Simulation summary

1. hexagonal NiSe: LDA V/N 14.3 Å3/atom [observed: volume = 15.51 Å³/atom (diffraction)]